{"compound": "InGa3TeSe3", "space_group": "P3m1", "system": "+3.6% shear strain between [1-100] and [11-20]", "method": "r2SCAN+D3(BJ)-ATM", "conduction-band effective mass [m_0]": 0.14}
{"compound": "Ni3Al", "space_group": "Fm-3m", "system": "at 12 GPa", "method": "WC", "DOS near EF (about ±0.2 eV) [states/eV per atom]": 0.658, "mean magnitude of the group velocity on the Fermi surface [10⁵ m/s]": 3.248}
{"compound": "NbTaNa2Se6", "space_group": "Fm-3m, #225", "system": "under 4 GPa pressure", "method": "WC", "calculated band gap [eV]": 0.00}
{"compound": "indium bismuthide", "space_group": "P4/nmm, #129", "system": "+1% (001) biaxial strain", "method": "PBE", "calculated band gap [eV]": 0.00}
{"compound": "ZnCdSe2", "space_group": "Pmc21, #26", "method": "PBE", "arithmetic mean of the Voigt and Reuss shear moduli [GPa]": 19.32, "VRH-averaged elastic modulus E [GPa]": 51.36, "Poisson's ratio from the Hill-averaged bulk and shear moduli": 0.329, "polycrystalline P-wave velocity [km/s]": 3.804, "speed of sound (shear waves, polycrystal) [km/s]": 1.919}
{"compound": "SnSi3C4", "space_group": "P-43m, #215", "system": "-1% (111) biaxial strain", "method": "PBE0@PBE", "calculated minimum direct band gap [eV]": 3.121}
{"compound": "Al8Cu2NiTi", "space_group": "P422, #89", "system": "+1.2% (110) biaxial strain", "method": "PBEsol", "(110) out-of-plane strain [%]": -1.318}
{"compound": "TiPt3Si4", "space_group": "Pm", "system": "-1.5% biaxial strain in the (001) plane", "method": "PBEsol", "atomic volume [Å³/atom]": 14.8}
{"compound": "Mo2S3Te", "space_group": "P3m1, #156", "method": "HSEsol", "calculated band gap [eV]": 0.66}
{"compound": "Sn5S4Se6", "space_group": "P-3m1, #164", "method": "HSE06", "calculated minimum direct band gap [eV]": 1.390}
{"compound": "In2Ga2AlP5", "space_group": "R3m", "method": "PBE+D3(BJ)", "calculated band gap [eV]": 0.85}
{"compound": "CrSBr", "system": "sheet, -1.2% uniaxial strain in its plane, at right angles to a shortest lattice vector", "method": "PBEsol+U", "magnetic moment [Bohr magnetons per atom]": 1.00}
{"compound": "Pb3Si5C4", "space_group": "P3m1, #156", "system": "under 8 GPa pressure", "method": "LDA", "calculated band gap [eV]": 0.00}
{"compound": "caesium oxide", "space_group": "R-3m, #166", "system": "sheared by +4.5% between the [0001] and [1-100] axes", "method": "GLLB-SC", "calculated band gap [eV]": 3.55, "experiment": "unstrained Cs2O (R-3m): band gap = 2.0 eV"}
{"compound": "lanthanum lutetium oxide", "space_group": "P3m1, #156", "system": "+0.8% (0001) biaxial strain", "method": "HSE06", "calculated minimum direct band gap [eV]": 6.050, "experiment": "LaLuO3 (Pnma): optical gap = 5.6 eV (at an unstated temperature, on a single crystal)"}
{"compound": "cubic silver(I) oxide", "space_group": "Pn-3m, #224", "system": "+1.6% (110) biaxial strain", "method": "MACE-MPA-0+D3(BJ) (machine-learned potential)", "lowest zone-center optical phonon frequency (negative if imaginary) [1/cm]": 23.15}
{"compound": "GeBi4Te7", "space_group": "P-3m1, #164", "method": "GLLB-SC", "calculated minimum direct band gap [eV]": 0.809, "experiment": "band gap = 0.22 eV (0 K, intrinsic conductivity against temperature)"}
{"compound": "LiAuSn", "space_group": "P63/mmc", "method": "PBE", "enthalpy of formation [eV/atom]": -0.45}
{"compound": "Ni2PtMn", "space_group": "C2/m, #12", "method": "MACE-MPA-0 (machine-learned potential)", "lowest zone-center optical phonon frequency (negative if imaginary) [1/cm]": 96.54}
{"compound": "InGa2AlAs4", "space_group": "P-4m2", "system": "-3.6% uniaxial strain along [100], other dimensions held", "method": "PBEsol", "remark": "without LO-TO splitting", "highest-frequency Γ mode without LO–TO splitting [1/cm]": 381}
{"compound": "Sn3SiO8", "space_group": "R-3, #148", "system": "-0.5% (0001) biaxial strain", "method": "rigid-ion Morse (force field)", "atomic volume [Å³/atom]": 10.2}
{"compound": "NbHf3O8", "space_group": "Amm2, #38", "system": "+1.5% (001) biaxial strain", "method": "WC", "E(ε) − E(0) [meV/atom]": 8.782, "mean in-plane stress σ∥ (positive = tensile) [GPa]": 8.738}
{"compound": "Zr3NbO8", "space_group": "I4/mmm, #139", "method": "PBE", "remark": "doubtful", "DOS near EF (about ±0.4 eV) [states/eV per atom]": 0.338}
{"compound": "CdZnTe2", "space_group": "R3m", "method": "r2SCAN", "calculated minimum direct band gap [eV]": 1.218}